Calculations on BaSrGaNbO6 [F-43m] (superlattice with 1/1 periodicity) with SevenNet-0 (machine-learned potential) yield a B0 of 148 GPa.

Calculations on Ni2PdPtSi2 [P21/m] (2 + 2 superlattice) with r2SCAN yield a mean interatomic distance between palladium and its 13 nearest neighbouring atoms of 2.772 Å and a mean interatomic distance between platinum and its 13 nearest neighbouring atoms of 2.778 Å.

With PBEsol, we obtain for AlB2-type TiB2 an enthalpy of formation of -1.12 eV per atom. In the lab, it shows a formation enthalpy of -1.1188 eV/atom (AlB2 type, 298 K).

Calculations on WPd4 [I4/m] with PET-OMAD-S (machine-learned potential) yield a cell volume per atom of 14.5 A^3/atom.

With PBEsol, we obtain for AgAuC2O6 [R-3] (1 + 1 superlattice) a calculated band gap Eg of 0.00 eV.

Calculations on scheelite-type ZrGeO4 with LAK yield a cell volume per atom of 10.8 A^3/atom. Experiment gives it a volume of 10.41 Å³/atom (diffraction).

With r2SCAN, we obtain for LaCuZn2Ge [Imm2] an enthalpy of formation of -0.50 eV per atom.

Calculations on BaPtGaSnGe [Amm2] (superlattice with 2/2 periodicity) with MACE-MPA-0 (machine-learned potential) yield a Hill-averaged shear modulus GH of 30.35 GPa, a Young's modulus (Voigt–Reuss–Hill average) of 78.40 GPa, a Poisson's ratio (Voigt–Reuss–Hill average) of 0.292, a polycrystalline longitudinal sound velocity of 3.550 km/s, a transverse elastic wave velocity in the polycrystal of 1.925 km/s and a θD from elastic constants of 221.5 K.

Calculations on Ag5Pd5Sn2 [Pmmm] (superlattice with 1/1 periodicity) with LAK (remark: doubtful) yield a refractive index at 589 nm of 1.855.

Calculations on Sc2RuCu [Fm-3m] with RPA@r²SCAN yield an enthalpy of formation of -0.45 eV per atom.

With HSE06, we obtain for ordered Ta0.25Nb0.75Ni [I4mm] a DOS within ~0.4 eV of EF of 0.465 states/eV per atom.

Calculations on MnCdSe2 [P-3m1] (superlattice with 3/3 periodicity) with MACE-MPA-0 (machine-learned potential) (remark: not the ground state) yield a cell volume per atom of 22.2 A^3/atom.

With vdW-DF-cx, we obtain for BaSr2TeSe2 [Cc] (remark: doubtful: it includes the strain energy of another functional's geometry) an enthalpy of formation of -2.14 eV per atom.

Calculations on TiTaNbCo [F-43m] with r²SCAN+rVV10 yield a cell volume per atom of 15.1 A^3/atom.

Calculations on ordered KAl0.5In0.5Sb [P21/m] (superlattice with 4/4 periodicity) with r2SCAN yield an enthalpy of formation of -0.46 eV per atom.

Calculations on SrCaMgPAs [Cmc21] with MACE-MPA-0 (machine-learned potential) yield an enthalpy of formation of -1.08 eV per atom.